Simulation summary

Compound & Space group & System & Functional & Remark & Result & experiment \\
\hline
GeS & Cmcm & - & HSE06 & - & theoretical energy band gap 0.60 eV & GeS (Pnma): band gap 1.59 eV (single crystal, room-temperature absorption) \\
Sr2B2O5 & P21/c & - & GLLB-SC & - & band gap calculated with the GLLB-SC functional 8.30 eV & - \\
Sr9In4H & I4/m & - & r²SCAN+rVV10 & - & E_form -0.44 eV/atom & - \\
Cd4SeS3 & Pmn21 & - & r2SCAN & - & electron effective mass m* 0.16 m0 & - \\
chalcopyrite LiInSe2 & I-42d & - & r2SCAN & - & theoretical energy band gap 2.10 eV & LiInSe2 (Pna21): band gap 2.83 eV (300 K, UV-vis-NIR transmission) \\
bismuth ruthenium tantalum oxide Bi3RuTa12O36 & P1 & - & r2SCAN & - & shear modulus 74 GPa; modulus of elasticity 179 GPa & - \\
cobalt germanide Co2Ge & Pnma & - & PBEsol & - & mean atomic volume 11.1 Å^3/atom & - \\
Cd2Ge2As3P & C2 & (101) surface & r2SCAN & on (101), C next to Ge, H to Ge and P & DFT-r2SCAN reaction barrier for CH4 dissociation from the adsorbed molecular precursor 1.72 eV; r2SCAN CH4(g) dissociative chemisorption barrier 1.628 eV; r2SCAN transition-state energy for CH4 dissociation 1.63 eV & - \\
calcium titanium oxide Ca6TiO8 & Fm-3m & - & r²SCANh & - & magnetic moment 0.00 μB/atom & - \\
monoclinic Ga2Se3 & - & - & r2SCAN & - & crystal density 4.96 g/cm^3; E_compound − E_competing phases -21 meV per atom; cohesive energy per atom 3.35 eV/atom & Ga2Se3 (phase not stated): cohesive energy 3.37 eV per atom (heats of formation) \\
intermetallic Mn4FeGa & Cm & - & r2SCAN & - & E_form -0.06 eV/atom & - \\
magnesium tantalum nitride MgTa2N3 & P63/mcm & V(N)^{0}, N-rich limit & r2SCAN & - & defect formation enthalpy ΔH_f 4.23 eV & - \\
Th6Mn23-type Zr6Fe23 & Fm-3m & - & r2SCAN & - & E_form -0.13 eV/atom & - \\
intermetallic Sr2MgCu2(112) slab & Immm & - & r²SCAN+rVV10 & - & surface energy σ 0.70 J m⁻² & - \\
LaZn2PN4 & I-42m & - & HSE06 & - & theoretical energy band gap 3.21 eV & - \\
BeCdGe2P4 & I-4 & - & HSE06 with spin-orbit coupling where it matters, at 300 K & - & valence-band DOS effective mass m_d* from HSE06 0.49 m0 & - \\
cadmium zinc beryllium oxide Cd16ZnBe7O24 & Pm & - & r²SCANh & - & magnetic moment 0.00 μB/atom & - \\
SrCu2SiSe4 & I222 & - & r²SCANh & - & mean atomic volume 23.6 Å^3/atom & - \\
L12 FePt3 & - & - & PBEsol & - & maximum local moment m_max 3.24 μB; spontaneous magnetization 0.00 T; modulus of the electron spin polarization P(E_F) 0.00 %; energy by which FM order is favored over the best competing order -104 meV per magnetic atom & ordered moment 3.3 μB (Cu3Au type, for Fe, 0 K, saturation moment); Fe0.25Pt0.75 (alloy, Fm-3m): saturation moment per atom 0.94 μB (4.2 K, magnetization) \\
Ag3SnP7 & P21/m & - & HSE06 & - & N_v*K* for holes (HSE06) 2.4; smallest principal hole effective mass (HSE06) 0.34 m0; largest principal hole effective mass (HSE06) 1.38 m0; smallest HSE06-calculated vertical energy distance from the hole band to the next band near the VB edge 0.06 eV; assured p-type complexity factor at the HSE06 level 2.4; assured m*_DOS,h (HSE06) 1.15 m0 & - \\
CuAu-type InGaAs2 & - & - & a fit to the RPA's screening (on r²SCAN's bands) & - & inverse range of the dielectric screening 1.19 Å⁻¹ & - \\
sodium niobium selenide NaNb6Se8 & P-3 & - & r²SCAN+rVV10 & - & E_form -1.05 eV/atom & - \\
pre-perovskite PbTiO3 & I4/m & Mo on Ti's site & r²SCAN, against HSE06's band edges & - & donor CTL below the CB minimum 0.76 eV; ionization energy of the deepest defect level, measured from the nearer band edge 1.24 eV & - \\
KAsO3 & P-1 & - & r2SCAN & - & mean atomic volume 17.6 Å^3/atom & KAsO3 (P21/c): volume 17.39 Å³/atom (300 K, diffraction) \\